Computed values

| Compound | Space group | System | Functional | Remark | Result | measured |
|---|---|---|---|---|---|---|
| InGaAl2O6 | Cm | neutral Al vacancy (6-fold site), 30-atom cell, from the pure elements | PBEsol | - | formation energy 12.35 eV | - |
| orthorhombic ordered Ta₀.₅Nb₀.₅MoAl₆ | #47 | vanadium-for-molybdenum substitution, site fraction 1/4 | r²SCAN | - | lattice parameter a 3.788 Å; unit-cell parameter b 7.654 Å; c-axis length 8.397 Å; average distance from the dopant site to its 12 nearest neighbors 2.760 Å; volume change per atom -0.361 % | - |
| 3C-SiC | F-43m | (110) surface, 10.8 Å film, hydrogen-capped | PBE+D3(BJ) | - | ionization energy 5.08 eV | - |
| C11b Ni₂Ta | - | - | r²SCAN | - | N(E) within ~0.4 eV of EF 0.422 states/eV per atom | - |
| Na3LiInVO6 | P1 | - | PBEsol | doubtful: the cell and its end members may not have kept one structure | excess enthalpy over a mechanical mixture of Cm Li₄InVO₆ and Cm Na₄InVO₆ 28.38 meV/atom | - |
| orthorhombic ditantalum pentoxide (Ta₂O₅) | #65 | (010) surface plane, t_film = 6.6 Å | WC | - | E_vac − E_CBM 3.83 eV | Ta2O5 (phase not stated): electron affinity = 3.3 eV |
| corundum-type diindium trioxide | - | - | r²SCAN | - | volume 12.8 A^3/atom | volume = 12.61 Å³/atom (diffraction) |
| rutile vanadium(IV) oxide | #136 | Bi(V) defect, site fraction 1/8 | PBEsol | doubtful: two programs disagree under PBEsol | substitutional energy 4.75 eV | - |
| orthorhombic ordered Sn₀.₅Si₀.₅O₂ | #65 | (010) surface plane, t_film = 12.8 Å | LDA | - | surface energy 1.47 J/m^2 | - |
| tetragonal ordered Ba₀.₅Sr₀.₅NbO₃ | #123 | - | PBEsol | - | N(E) within ~0.4 eV of EF 0.247 states/eV per atom | - |
| F₄GaRb | - | film, in (100) orientation,, slab thickness of about 7 Å, indexed in the ordered cell, F atoms nearest the surface replaced with Cl | LDA | doubtful | mean NN distance 2.038 Å; z_max − z_min of the atomic positions 7.579 Å; distance from a substituted site to the nearest host atom in the film 2.265 Å | - |
| orthorhombic CdPbTe₂ | #31 | (100) surface plane, t_film = 6.8 Å | PBE | doubtful | N(E) within ~0.2 eV of EF 0.222 states/eV per atom | - |
| tetragonal LaSbTe | #129 | (100) surface plane, t_film = 4.4 Å | LDA | doubtful: the gap is so narrow that the bands may be crossed or inverted | calculated E_gap 0.14 eV | - |
| AlB2N3 | - | sheet | r²SCAN | - | ΔEf -1.17 eV per atom | - |
| rhombohedral Sb₂SnTe₄ | #166 | two-dimensional structure, thickness of 2 layers | rev-vdW-DF2 | - | E_vac − E_CBM 4.51 eV | - |
| tetragonal SeTe₅Zn₆ | #115 | - | Stillinger-Weber (force field) | - | incompressibility 58 GPa | - |
| α-germanium(II) sulfide | - | two-dimensional structure, thickness of 2 layers | HSE06@PBE | - | calculated E_gap 2.07 eV | GeS (Pnma): band gap = 1.6 eV (nanostructure, 60 layers, absorption edge) |
| r-Al₂Ti | - | Fe(Al) defect (next to 6 Al and 6 Ti), site fraction 1/16 | PBEsol | doubtful: it includes the strain energy of another functional's geometry | substitutional energy 0.71 eV | - |
| ZnSnO3 | C2/m | (100) surface, 12.6 Å film | r²SCAN | doubtful: it includes the strain energy of another functional's geometry | surface energy 0.82 J/m^2 | - |
| monoclinic Al₂MgN₈Si₃Zn₂ | #6 | - | SevenNet-l3i5 (machine-learned potential) | - | ΔEf -0.95 eV per atom | - |
| monoclinic SSeW | #8 | - | PBE+D3(BJ) | - | lattice parameter a 25.59 Å; unit-cell parameter b 3.217 Å; c-axis length 5.568 Å; ρ_calc 8.757 g/cc; mean NN distance 2.450 Å; β (conventional cell) 102.6 deg | - |
| plumbous bromide (PbBr₂) | - | two-dimensional structure | LDA | - | E_vac − E_CBM 4.46 eV | - |
| orthorhombic ordered NiGe₀.₅Si₀.₅ | #26 | (010) surface plane, t_film = 11.2 Å | LDA | - | work function 4.68 eV | - |
| monoclinic ordered MoS₀.₇₅TeSe₀.₂₅ | #6 | - | rev-vdW-DF2 | - | ΔEf -0.57 eV per atom | - |
| orthorhombic GeSiTi | #43 | (010) surface plane, t_film = 4.3 Å | PBE | - | work function 3.89 eV | - |
| tantalum iridium tetratelluride (TaIrTe₄) | - | Nb(Ta) defect in a sheet, 25% Nb doping | HSE06 | - | E_vac − E_CBM 4.50 eV | - |
| rhombohedral ordered HgS₀.₂Se₀.₄Te₀.₄ | #160 | (112̄0) surface plane, t_film = 6.8 Å | PBE | - | calculated minimum direct band gap 0.678 eV | - |
| GeSn5N8 | F-43m | Sb substituting for Sn (4-fold site), 20% Sb | r²SCAN | doubtful | net spin magnetization integrated over the cell 0.199 Bohr magnetons; maximum spin magnetic moment on a single atom 0.038 Bohr magnetons | - |
| tetragonal potassium bismuth disulfide (KBiS₂) | #123 | - | PBE | - | volume 26.7 A^3/atom | KBiS2 (R-3m): volume = 27.18 Å³/atom (293 K, diffraction) |
| zircon gadolinium orthovanadate | - | Ge(V) defect, 16.7% Ge doping | PBE | - | lattice parameter a 7.276 Å; c-axis length 6.403 Å; average distance from the dopant site to its 4 nearest neighbors 1.773 Å; volume change per atom 0.304 % | - |
| trigonal Au₂CuSn₃ | #164 | - | PET-OMAD-S (machine-learned potential) | - | volume 21.0 A^3/atom | - |
| orthorhombic ordered Zr₀.₅Ti₀.₅O₂ | #26 | (110) surface plane, t_film = 3.6 Å | PBE | - | ionization energy 7.37 eV | - |